First-principles data

PBEsol predicts that Al3Ga2InN6 [Cm, monoclinic] has a ⟨ε∞⟩ of 5.466 and a zero-frequency electronic refractive index (directional average) of 2.338.

LDA predicts that HfN2Zn [P3m1, trigonal] has a volume of 11.6 A^3/atom.

HSE06 gives Mo2SbTi [Ama2, orthorhombic] a calculated band gap of 0.00 eV.

r2SCAN gives AgAuLaMg [R3m, rhombohedral] a ρ(300 K) of 22.1 uOhm cm.

DD-r²SCANH predicts that Cd2HgTe5Zn2 [R3m, rhombohedral] has a calculated lowest direct bandgap of 1.268 eV.

GFN1-xTB (tight binding) gives B4P3Sb [Amm2] a volume of 13.1 A^3/atom.

HSE03 predicts that CCuNS [P6_3mc, hexagonal] has a calculated band gap of 3.00 eV. Measurements on it find a band gap of 3.6 eV.

PBEsol gives AlB2-type zirconium diboride a ρab (phonon-limited, 300 K) of 4.495 uOhm cm, a c-axis electron-phonon resistivity at 300 K of 5.615 uOhm cm, a λe-ph of 0.114 and an electron MFP at 300 K of 50.49 nm. In experiments on it, the resistivity is 9.2 μΩ cm (298 K).

vdW-DF2 gives Mo2SeTe3 [Pm] (-3% uniaxial strain along [100]) a volume of 28.3 A^3/atom.

MACE-MPA-0 (machine-learned potential) gives LiPd7 [Fm-3m, cubic] a formation energy per atom of -0.15 eV/atom.

HSE06 gives GeIrNb [P-6m2, hexagonal] a volume of 15.2 A^3/atom. Experiment gives GeIrNb (Pnma) a volume of 15.52 Å³/atom (diffraction).

HSE06 gives Al3V2 [C2/m, monoclinic] (uniaxial [001] strain of +1%) (remark: without LO-TO splitting) a highest optical phonon frequency at Γ of 375 1/cm.

LDA predicts that AlBiCd2O6 [R3, rhombohedral] (remark: doubtful: it includes the strain energy of another functional's geometry) has a formation energy per atom of -1.78 eV/atom.

rMS-RPBEl gives IrMo2Ni [P4/mmm, tetragonal] a density of electronic states g(E) within roughly 0.2 eV on either side of the Fermi level of 0.672 states/eV per atom and a ⟨vF⟩ of 4.345 10⁵ m/s.

r2SCAN gives C2GeW4Zn [P-6m2, hexagonal] a volume of 13.2 A^3/atom.

r²SCAN+D3(BJ) predicts that AgAlTe2 [I-42d] (+0.8% biaxial strain in the (110) plane) has a calculated band gap of 1.73 eV. Experiment gives unstrained AgAlTe2 (I-42d) a band gap of 2.27 eV.

PET-MAD-S 1.6 (machine-learned potential) gives Ca3GeSn2Te6 [P1, triclinic] an arithmetic mean of the Voigt and Reuss shear moduli of 22.28 GPa, a Young's modulus E in the Hill approximation of 54.76 GPa, a highest zone-center phonon frequency of the computed cell of 172.2 1/cm, a formation energy referenced to the Pm phases of CaGeTe2 and CaSnTe2 of 2.531 meV/atom, a ν_VRH of 0.229 and a longitudinal wave speed cL in a polycrystal of 3.504 km/s.

AM05 predicts that NbTaV [I4mm, tetragonal] has a calculated band gap of 0.00 eV.

PBEsol predicts that KLuSe2 [P-3m1, trigonal] (remark: without LO-TO splitting) has a highest optical phonon frequency at Γ of 182 1/cm.

PBEsol predicts that Ag2InTi [F-43m, cubic] (constrained to the ZrAg2In lattice) has a λe-ph of 0.437 and an electron MFP at 300 K of 3.649 nm.

SCAN gives NaGeSb [R3m] a volume of 27.5 A^3/atom.

vdW-DF2 predicts that CdMnO3Zn [P-3m1, trigonal] (remark: not the ground state) has a density of electronic states g(E) within roughly 0.4 eV on either side of the Fermi level of 0.269 states/eV per atom, a spin polarisation in the vicinity of the Fermi level of 88.81 % and a largest local spin magnetic moment μ_spin of 4.386 μ_B.

DD-r²SCANH+SOC gives Ga3AlP4 [P-4m2] a calculated lowest direct bandgap of 2.433 eV.

LDA gives Ni5Al3 [Cmmm] (+2% biaxial strain in the (100) plane) a density of electronic states g(E) within roughly 0.2 eV on either side of the Fermi level of 0.509 states/eV per atom, a strain energy per atom of 4.035 meV/atom and an average in-plane stress (tensile positive) of 2.243 GPa.